According to r2SCAN+rVV10 with independent particles and HSE06's gap, where absorption reaches 1 per μm, SnC2O4 in C2/c has an optical absorption edge taken at α = 1 μm⁻¹ of 3.84 eV.
According to DFT-r2SCAN, NaMg2Sn2 in P-3m1 has a D_calc of 3.78 g/cm3, an E_coh of 2.27 eV per atom and a density of states at the Fermi level of 0.482 per eV per atom.
At the r2SCAN+rVV10 level, mercury monobromide in I4/mmm shows a magnetization M of 0.0 μ_B/atom.
According to DFT-r2SCAN, AlTaO4 in P21/c has a mean atomic volume of 10 Å³/atom. Experiment gives AlTaO4 (C2/m) a volume of 11.73 Å³/atom (diffraction).
According to r2SCAN+rVV10, Ba2AlGeF2 in P6_3/mmc has a mean atomic volume of 24 Å³/atom.
According to DFT-r2SCAN, CaPbLaF7 in Imm2 has a formation energy with respect to competing phases of 46 meV atom⁻¹.
According to DFT-r2SCAN, Ba4AlSi3 in C2/m (remark: the magnetic order is undecided) has a largest atom-resolved magnetic moment of 0.05 Bohr magnetons, a magnetization of 0.02 T and an abs(P(E_F)) of 20 %.
At the at 0 K, PBEsol level, NaAlWO5 in Cc shows a maximum clamped Pockels coefficient r^S of 17.60 pm/V, a maximum clamped electro-optic figure of merit n³r of 142.2 pm/V and a maximum clamped n³r/ε (ε along the applied field) of 8.71 pm/V.
According to DFT-r2SCAN, 3R-TaS2 in R3m has a width of the transparency window above the lowest plasmon of 0.79 eV, a bandwidth of hyperbolic dispersion of 0.75 eV, a C*_ab of 8, a lightness index L* of 55, a red–green coordinate a* of 3 and a CIELAB b* of -8.
According to DFT-r2SCAN, Pd3Pb2S2 in I2_13 has a D_calc of 8.96 g/cm3, a formation energy with respect to competing phases of 10 meV atom⁻¹, an E_coh of 3.89 eV per atom and a density of states at the Fermi level of 0.32 per eV per atom. As measured, Pd3Pb2S2 (laflammeite, monoclinic) has a density of 9.41 g/cm³ (natural mineral, calculated from X-ray cell).
According to DFT-r2SCAN, MgTl3 in Pm-3m has a D_calc of 9.74 g/cm3, a formation energy with respect to competing phases of 67 meV atom⁻¹, an E_coh of 1.95 eV per atom and a density of states at the Fermi level of 0.42 per eV per atom.
At the DFT-r2SCAN level, Mg2Hg in P-62m shows a magnetization M of 0.0 μ_B/atom.
At the DFT-r2SCAN level, NaRhIrAs2 in I-4m2 shows a magnetization M of 0.0 μ_B/atom.
According to DFT-r2SCAN, ScZnH in P4/mmm has a magnetization M of 0.0 μ_B/atom.
According to r2SCAN+rVV10, S3O8 in P1 has a D_calc of 2.20 g/cm3 and an E_coh of 4.01 eV per atom.
According to r2SCAN+rVV10, TaO2(ClO2) in P2_1 has an E_form of -1.7 eV per atom.
At the DFT-r2SCAN level, SrHgF4 in C2/c shows a D_calc of 6.49 g/cm3, a formation energy with respect to competing phases of 5 meV atom⁻¹ and an E_coh of 3.88 eV per atom.
At the DFT-r2SCAN level, KPd3As4 in P6/mmm shows a magnetization M of 0.0 μ_B/atom.
According to DFT-HSE06, boron nitride in Cmme has a theoretical energy band gap of 4.4 eV. Experimentally, BN (hexagonal, P63/mmc) has a band gap of 5.8 eV (direct).
At the DFT-PBEsol level, Ho2MgTiO6 in P2_1/c shows a D_calc of 7.49 g/cm3.
According to DFT-r2SCAN, NaBa2LuF8 in Cm has a theoretical energy band gap of 6.0 eV.
At the DFT-r2SCAN level, γ′-Fe3NiN shows a current spin polarization (I_maj − I_min)/(I_maj + I_min) of -8 %.
At the a calculation of effective masses (r2SCAN on HSE06's structure, without spin-orbit coupling) level, MgZnTiO4 in Imma shows a r²SCAN mean hole effective mass m_h* of 1.92 mₑ, an electron density-of-states effective mass of 1.08 mₑ, a lightest principal electron mass of 0.82 mₑ, an electron effective mass in the heaviest direction of 1.96 mₑ, an energy separation to the next conduction band at the CBM of 0.68 eV and a DOS effective mass m_d* for holes of 2.75 mₑ.
According to DFT-r2SCAN, ThPtGe in P63mc has an E_form of -1.2 eV per atom.